DFT results

compound; symmetry; system; experimental value; method; remark; result
SnGe7; R3m; +3% biaxial strain in the (0001) plane; -; GFN1-xTB (tight binding); -; "density of electronic states g(E) within roughly 0.2 eV on either side of the Fermi level 0.071 states/eV per atom; strain energy 15.76 meV per atom; mean in-plane stress σ∥ (positive = tensile) 3.163 GPa"
In3ScO6; R32; -; -; SCAN; doubtful; hole effective mass (harmonic mean over directions) 1.892 m_e
AlInN6Sc4; No. 12; -; -; PET-OMat-S (machine-learned potential); -; "isotropic shear modulus μ (Hill approximation) 121.2 GPa; VRH-averaged elastic modulus E 300.5 GPa; Poisson's ratio (Voigt–Reuss–Hill average) 0.239; polycrystalline longitudinal sound velocity 8.435 km s⁻¹; polycrystalline shear wave velocity 4.937 km s⁻¹; Debye characteristic temperature from elastic data 726.5 K"
BiCuNi3Sn2; No. 8; +1% uniaxial strain parallel to [001]; -; PET-OMat-S (machine-learned potential); -; "strain energy 0.330 meV per atom; uniaxial tensile stress (negative in compression) 0.574 GPa"
MnO7Sb2Zn; No. 5; -0.8% uniaxial strain parallel to [010]; -; SevenNet-0 (machine-learned potential); -; "strain energy 0.102 meV per atom; uniaxial tensile stress (negative in compression) -0.255 GPa"
Ge2Ni3PtSi2; No. 6; biaxially strained by -0.5% in the (001) plane; -; DFT-PBE; -; "longest Si bond length in the first coordination shell 2.777 Å; strain along the (001) plane normal 0.605 %"
HfZrO4 (HZO); No. 7; using the HfTiO4 cell parameters; -; rSCAN; -; hole effective mass (harmonic mean over directions) 1.311 m_e
cuprous bromide-V; -; pressurized to 6 GPa; CuBr (F-43m) at ambient pressure: volume = 23.03 Å³/atom (diffraction); DFT-PBEsol; -; V/N 18.0 A^3/atom
Ge2SbV; No. 160; (0001) biaxial strain, ε∥ = +3.6%, ε⊥ = 0; -; DFT-PBEsol; -; "average nearest-neighbor distance 2.613 Å; min. V–1NN distance 2.567 Å; longest V bond length in the first coordination shell 2.778 Å"
Na2Nb2O3Se3; No. 146; -; -; DFT-HSE06; -; calculated direct gap Eg,dir 1.485 eV
C5Ti4W; No. 166; +2% [0001] uniaxial strain, lateral dimensions fixed; -; DFT-PBE; -; density of electronic states g(E) within roughly 0.2 eV on either side of the Fermi level 0.227 states/eV per atom
LiAuS; Fddd; +3% biaxial strain in the (100) plane; unstrained LiAuS (Fddd): volume = 18.69 Å³/atom (153 K, diffraction); DFT-PBE; -; V/N 20.0 A^3/atom
M'-type yttrium tantalate; -; biaxially strained by +3% in the (100) plane; "YTaO4 (M' monoclinic, P2/c): density = 7.55 g/cm³ (lightly doped phosphor); YTaO4 (P2/c): a = 5.109, c = 5.296 Å (powder, synchrotron X-ray diffraction, on the paper's own axes)"; DFT-PBEsol; -; "a 5.004 Å; b-axis lattice constant 5.584 Å; cell parameter along the c axis 5.445 Å; mass per unit volume 7.340 g/cm^3; average nearest-neighbor distance 1.987 Å; min. O–1NN distance 1.879 Å"
Ge2HfO8Zr; No. 3; -; -; DFT-PBEsol; -; V/N 12.2 A^3/atom
O8Si3Ti; No. 115; +2% uniaxial strain parallel to [001]; -; DFT-PBEsol; doubtful; hole effective mass (harmonic mean over directions) 1.542 m_e
AsFHg2; No. 160; pressurized to 3 GPa; -; DFT-PBE; -; V/N 20.5 A^3/atom
TiS2; P-3m1; +1.2% biaxial strain in the (0001) plane; unstrained TiS2 (P-3m1): volume = 19.14 Å³/atom (diffraction); r2SCAN+rVV10; -; V/N 19.6 A^3/atom
PtSiV; No. 216; using the VNiSi cell parameters; -; DFT-r2SCAN; -; net spin moment 0.33 μB per atom
Sn2GeTe3; P-3m1; -; -; DFT-PBEsol; -; V/N 29.1 A^3/atom
S3SeSn2; No. 156; biaxially strained by +1% in the (0001) plane; -; r2SCAN+D3(BJ); -; calculated direct gap Eg,dir 1.359 eV
AgBr2F2Sb; No. 99; biaxially strained by -1% in the (001) plane; -; PBE+D3(BJ); -; V/N 21.2 A^3/atom
Sb2Te3 (antimony(III) telluride); No. 166; -; volume = 31.24 Å³/atom (diffraction); vdW-DF-cx; -; V/N 32.9 A^3/atom
TiBr3 (titanium tribromide); -; 2D sheet, using the TiCl3 cell parameters; -; DFT-PBEsol; -; net spin moment 0.25 μB per atom
AlAs2Ga2Sb; No. 156; biaxially strained by +3% in the (10-10) plane; -; DFT-r2SCAN; doubtful: it includes the strain energy of another functional's geometry; strain energy 16.37 meV per atom
BiCdSbTe4; -; 2D sheet, using the MnBiSbTe4 cell parameters; -; DFT-PBE; -; valence band maximum below the vacuum level 4.73 eV
As2In7P5; No. 5; C2 configuration, 52% heteroatomic pairs; -; HSEsol; -; calculated direct gap Eg,dir 0.963 eV
CoRu; No. 221; -; -; DFT-r2SCAN; -; "density of electronic states g(E) within roughly 0.2 eV on either side of the Fermi level 0.738 states/eV per atom; average vF 4.442 10⁵ m/s; near-EF spin polarization -47.37 %; largest local spin magnetic moment μ_spin 2.312 μ_B"
MoN2Zr; No. 166; biaxially strained by -1.5% in the (0001) plane; -; DFT-PBEsol; -; strain along the (0001) plane normal 1.879 %
MgPbS3Zn; No. 44; -; -; GLLB-SC; -; hole effective mass (harmonic mean over directions) 0.367 m_e
CaHgOS; P63mc; -; -; DFT-PBEsol; -; heat of formation -1.47 eV per atom
B11 ZrAg; P4/nmm; -0.5% biaxial strain in the (100) plane; unstrained ZrAg (P4/nmm): volume = 19.85 Å³/atom (diffraction); EAM (force field); -; V/N 20.3 A^3/atom
Al2GaN3; No. 164; -; -; PET-MAD-S 1.6+D3(BJ) (machine-learned potential); -; V/N 10.1 A^3/atom